{"formula": "CaPdAu₄", "sg": "#216", "xc": "HISS", "mean atomic volume [Å³/atom]": 19.5}
{"formula": "Hf₃NbCN₃", "sg": "#25", "xc": "PET-OMAD-S (machine-learned potential)", "mean atomic volume [Å³/atom]": 11.4}
{"formula": "TiZrCu₂", "sg": "#99", "xc": "DFT-PBEsol", "mean atomic volume [Å³/atom]": 15.3}
{"formula": "wurtzite cadmium telluride", "sg": "#186", "xc": "DFT-PBEsol", "mean atomic volume [Å³/atom]": 34.4, "lab value": "CdTe (F-43m): volume 34.01 Å³/atom (diffraction)"}
{"formula": "D022 niobium trialuminide", "xc": "OFR2", "mean atomic volume [Å³/atom]": 15.6}
{"formula": "Ti6ZnSb2", "sg": "P-62m", "xc": "optB86b-vdW", "mean atomic volume [Å³/atom]": 17.8}
{"formula": "KNi₂Se₂", "sg": "#139", "xc": "DFT (LDA)", "mean atomic volume [Å³/atom]": 18.3, "lab value": "volume 20.49 Å³/atom (300 K, diffraction)"}
{"formula": "TaVIr₂O₈", "sg": "#71", "case": "-1% (001) biaxial strain", "xc": "DFT-r2SCAN", "mean atomic volume [Å³/atom]": 10.6}
{"formula": "In2AlGaB2N6", "sg": "P1", "xc": "MACE-MPA-0 (machine-learned potential)", "mean atomic volume [Å³/atom]": 11.3}
{"formula": "Sc₃RuAg₂", "sg": "#123", "xc": "DFT-HSE06", "mean atomic volume [Å³/atom]": 18.9}
{"formula": "Ba2Mn2Ni2SbAs3", "sg": "C2", "xc": "DFT-PBEsol", "mean atomic volume [Å³/atom]": 20.9}
{"formula": "TiCr2", "sg": "Fd-3m", "case": "-3% biaxial strain in the (001) plane", "xc": "DFT-HSE06", "mean atomic volume [Å³/atom]": 12.6, "lab value": "unstrained TiCr2 (P63/mmc): volume 14.05 Å³/atom (diffraction)"}
{"formula": "LiCo₂GaS₄", "sg": "#121", "xc": "DFT-PBEsol", "mean atomic volume [Å³/atom]": 17.6}
{"formula": "Hf₃ZrGeSi", "sg": "#5", "xc": "DFT-HSE06", "mean atomic volume [Å³/atom]": 19.2}
{"formula": "Mg₃SSe₂", "sg": "#71", "case": "-2% (001) biaxial strain", "xc": "DFT (LDA)", "mean atomic volume [Å³/atom]": 18.6}
{"formula": "C5Si3", "sg": "Cm", "xc": "r2SCAN+SOC", "mean atomic volume [Å³/atom]": 9.2}
{"formula": "Mg₆CuGa₂", "sg": "#189", "xc": "MS-B86bl", "mean atomic volume [Å³/atom]": 19.5}
{"formula": "NbPd₂Pt", "sg": "#123", "xc": "DFT-r2SCAN", "mean atomic volume [Å³/atom]": 15.5}
{"formula": "Ga₄SiO₈", "sg": "#12", "case": "+4.5% (001) biaxial strain", "xc": "DFT-PBEsol", "mean atomic volume [Å³/atom]": 11.2}
{"formula": "Au2Se", "sg": "P-3m1", "xc": "HSE03", "mean atomic volume [Å³/atom]": 20.2}
{"formula": "Ti4GaC2Se", "sg": "P-6m2", "xc": "DFT-r2SCAN", "mean atomic volume [Å³/atom]": 13.6}
{"formula": "BaCa₂Bi₂", "sg": "#164", "xc": "PBEsol+D3(BJ)", "mean atomic volume [Å³/atom]": 37.3}
{"formula": "ZrHfZn", "sg": "#107", "xc": "N12", "mean atomic volume [Å³/atom]": 19.6}
{"formula": "molybdenum", "case": "uniaxially strained by -1.5% along [001]", "xc": "PET-MAD-S 1.6 (machine-learned potential)", "mean atomic volume [Å³/atom]": 15.7, "lab value": "unstrained Mo (Im-3m): volume 15.57 Å³/atom (diffraction)"}
{"formula": "TiPd₇", "sg": "#139", "xc": "PET-OMAD-S (machine-learned potential)", "mean atomic volume [Å³/atom]": 14.5}
{"formula": "ScGe₂SbSe₅", "sg": "#8", "xc": "HSE12+SOC", "mean atomic volume [Å³/atom]": 26.0}
{"formula": "gadolinium hexaboride", "sg": "#221", "xc": "DFT-r2SCAN", "mean atomic volume [Å³/atom]": 9.9, "lab value": "volume 9.93 Å³/atom (diffraction)"}
{"formula": "aluminum tetraoxycarbide", "sg": "#36", "xc": "PET-MAD-S 1.6 (machine-learned potential)", "mean atomic volume [Å³/atom]": 12.4, "lab value": "volume 12.46 Å³/atom (diffraction)"}
{"formula": "Cs₂PdF₆", "sg": "#164", "xc": "PET-MAD-S 1.6 (machine-learned potential)", "mean atomic volume [Å³/atom]": 18.4, "lab value": "Cs2PdF6 (Fm-3m): volume 20.25 Å³/atom (diffraction)"}
{"formula": "NbTa₃", "sg": "#131", "xc": "PET-MAD-S 1.6 (machine-learned potential)", "mean atomic volume [Å³/atom]": 18.5}
{"formula": "ScNi₅", "sg": "#216", "case": "+1.6% (111) biaxial strain", "xc": "DFT-r2SCAN", "mean atomic volume [Å³/atom]": 12.3, "lab value": "unstrained ScNi5 (P6/mmm): volume 12.34 Å³/atom (diffraction)"}
{"formula": "YAu₂Ge₂", "sg": "#139", "xc": "DFT (LDA)", "mean atomic volume [Å³/atom]": 18.8}